Simulation summary

DFT-PBEsol predicts that AgCu4NiAl2 [Pm, no. 6] has a mean atomic volume of 12.5 A^3/atom.

DFT (LDA) predicts that C18H18Br2N2O2 [P-1, no. 2] has a mean atomic volume of 9.2 A^3/atom. In the lab, it shows a volume of 10.70 Å³/atom (296 K, diffraction).

MACE-MPA-0 (machine-learned potential) predicts that Nb2C [P-3m1] has a mean atomic volume of 14.1 A^3/atom.

optB88-vdW predicts that Co3Ni2 [P4/mmm] has a mean atomic volume of 10.8 A^3/atom.